Simulation summary

When L21 Ni2VGa is calculated with optB88-vdW, the volume is 12 Å³/atom. As measured, it has a volume of 12.23 Å³/atom (diffraction).
When Bi3(TeO6)(BO3) (space group P63) is calculated with rVV10, the volume is 14 Å³/atom. In the lab, Bi3(TeO6)(BO3) (P63) shows a volume of 13.97 Å³/atom (293 K, diffraction).
When Co3Al2Si3O12 (space group Ia-3d) is calculated with optB86b-vdW, the volume is 9 Å³/atom. Experimentally, Co3Al2Si3O12 (Ia-3d) has a volume of 9.41 Å³/atom (diffraction).
When TbScO3 (space group Pnma) is calculated with LAK, the volume is 13 Å³/atom. Experimentally, it has a volume of 12.39 Å³/atom (diffraction).
We ran BEEF-vdW on lacunar spinel GaV4Se8 (space group F-43m) and found that its volume is 21 Å³/atom. Experiment gives it a volume of 20.02 Å³/atom (diffraction).
We ran SCAN on CsBa2SnS4Cl (space group P21/c) and found that its volume is 31 Å³/atom. Measurements on it find a volume of 30.44 Å³/atom (153 K, diffraction).
We ran B3LYP on HgF2 (space group Fm-3m) and found that its volume is 15 Å³/atom. Measurements on it find a volume of 14.17 Å³/atom (diffraction).
We ran r2SCAN+D4 on Nb5Ga3 (space group I4/mcm) and found that its volume is 17 Å³/atom. When Nb5Ga3 (I4/mcm) is measured, the volume is 16.78 Å³/atom (diffraction).
When RuGa2 (space group Fddd) is calculated with GGA-PBEsol, the volume is 14 Å³/atom.
When C15 NbCr2 is calculated with LAK, the volume is 16 Å³/atom. Measurements on it find a volume of 14.13 Å³/atom (diffraction).
When KIn(TeO3)2 (space group Pnma) is calculated with optB88-vdW, the volume is 16 Å³/atom. Experiment gives it a volume of 16.01 Å³/atom (298 K, diffraction).
When ErAu2 (space group I4/mmm) is calculated with vdW-DF2, the volume is 23 Å³/atom. In the lab, ErAu2 (I4/mmm) shows a volume of 19.94 Å³/atom (diffraction).
We ran RPBE on paraelectric SbSI (space group Pnma) (remark: it relaxed far from the starting structure) and found that its volume is 49 Å³/atom. Experimentally, it has a volume of 29.73 Å³/atom (diffraction).
We ran PBE+D3 on K3B6O10Cl (space group R3m) and found that its volume is 13 Å³/atom. When it is measured, the volume is 12.99 Å³/atom (296 K, diffraction).
We ran GGA-PBEsol on portlandite (Ca(OH)2) and found that its volume is 10 Å³/atom. In the lab, it shows a volume of 10.96 Å³/atom (diffraction).
When CrOCl (space group Pmmn) is calculated with MS2, the volume is 17 Å³/atom.
We ran MS2 on rock-salt CaO (space group Fm-3m) and found that its volume is 14 Å³/atom. In the lab, it shows a volume of 13.91 Å³/atom (diffraction).
When 3R-ZrCl2 is calculated with PBE+D3, the volume is 21 Å³/atom. When it is measured, the volume is 21.33 Å³/atom (diffraction).
We ran PBE+D3 on Rb5Li6B11O22 (space group C2) and found that its volume is 12 Å³/atom. Experiment gives it a volume of 12.34 Å³/atom (153 K, diffraction).
When trigonal Se (space group P3221) is calculated with r2SCAN0, the volume is 31 Å³/atom. When Se (P3221) is measured, the volume is 26.10 Å³/atom (diffraction).
When SrCu2O2 (space group I41/amd) is calculated with PBE+D3, the volume is 14 Å³/atom.
When CaCu5-type LaNi5 (space group P6/mmm) is calculated with B3LYP, the volume is 15 Å³/atom. In the lab, it shows a volume of 14.42 Å³/atom (diffraction).
When rock-salt CeN is calculated with GGA-PBEsol, the volume is 16 Å³/atom. Measurements on it find a volume of 15.73 Å³/atom (diffraction).
When C15 ZrCo2 (space group Fd-3m) is calculated with GGA-PBE, the volume is 14 Å³/atom. As measured, it has a volume of 13.89 Å³/atom (diffraction).